DFT results

Ga4PBi2Sb (space group I-42m) (+4.5% uniaxial strain parallel to [001]) was studied in PBE, where its strain energy per atom equals 9.270 meV/atom and its uniaxial normal stress (compression negative) equals 2.322 GPa.

hcp Sc was studied in RPBE (remark: doubtful), where its density of states within about 0.2 eV of the Fermi energy equals 2.002 states/eV per atom and its average Fermi velocity equals 2.281 10⁵ m/s.

GaInSb2 (space group P3m1) (+1% equibiaxial strain in (0001)) was studied in SevenNet-0 (machine-learned potential), where its V/N equals 33.7 Å³/atom.

Hf2NbSr3O9 (space group P4/mmm) was studied in PBEsol, where its calculated energy band gap equals 0.00 eV.

Within PBEsol, zinc-blende SiGe (space group F-43m) (at 4 GPa) is found to have a calculated energy band gap of 0.39 eV. As measured, Si0.5Ge0.5 (alloy, amorphous) has an optical gap of 1.43 eV (film, hydrogenated a-Si,Ge:H, about 50 at.% Ge, magnetron sputtered, Tauc plot).

Within PBEsol, Ga6InAs7 (space group R3m) (+0.8% equibiaxial strain in (11-20)) is found to have a calculated energy band gap of 0.00 eV.

SnMo2TiS8 (space group C2/m) (+1.6% equibiaxial strain in (001)) was studied in PBE, where its density of states within about 0.4 eV of the Fermi energy equals 0.510 states/eV per atom, its strain energy per atom equals 2.807 meV/atom and its ⟨σ_∥⟩ (tension positive) equals 1.508 GPa.

MoSiC2 (space group P-4m2) was studied in SevenNet-l3i5 (machine-learned potential) (remark: doubtful: it relaxed to a cell whose proportions differ from the given one's by over 8%), where its lowest q = 0 optical phonon frequency ν_opt (minus sign if imaginary) equals 168.1 1/cm.

Within HSE06@PBE, Zn3CdO4 (space group Cm) is found to have a calculated energy band gap of 1.86 eV. As measured, Zn3CdO4 (alloy, P63mc) has a band gap of 2.46 eV (film, near-band-edge luminescence).

ZrMoN2 (space group P-3m1) (+2% biaxial strain in the (11-20) plane) was studied in LDA, where its density of states within about 0.2 eV of the Fermi energy equals 0.303 states/eV per atom, its strain energy per atom equals 17.05 meV/atom and its ⟨σ_∥⟩ (tension positive) equals 12.75 GPa.

Within GFN1-xTB (tight binding), rhombohedral graphite (C) (space group R-3m) (R-3m starting geometry (form 1)) is found to have an incompressibility of 181 GPa. As measured, C (diamond, Fd-3m) has a bulk modulus of 442 GPa (isothermal).

SnO (space group Pmn21) (-1% uniaxial strain parallel to [001]) was studied in PBEsol+D3(BJ) (remark: doubtful: it relaxed to a cell whose proportions differ from the given one's by over 8%), where its calculated energy band gap equals 0.90 eV. Experiment gives unstrained SnO (P4/nmm) a band gap of 0.7 eV (indirect, approximate).

Sc2S3 (space group C2/m) (+1% uniaxial deformation along [010], cell otherwise fixed) was studied in PBE, where its strain energy per atom equals 0.704 meV/atom and its uniaxial normal stress (compression negative) equals 1.197 GPa.

Mo2W2Ta (space group C2/m) (+1.6% equibiaxial strain in (001)) was studied in PBEsol, where its density of states within about 0.2 eV of the Fermi energy equals 0.439 states/eV per atom, its strain energy per atom equals 10.86 meV/atom and its ⟨σ_∥⟩ (tension positive) equals 6.862 GPa.

orthorhombic ScLaO3 (space group Pnma) was studied in PBEsol, where its calculated energy band gap equals 3.93 eV. In the lab, it shows a band gap of 6.0 eV (onset of optical conductivity).

YLa5O9 (space group R3) ((0001) in-plane biaxial strain of +3.6%, no out-of-plane cell relaxation) was studied in PBE, where its calculated energy band gap equals 3.66 eV.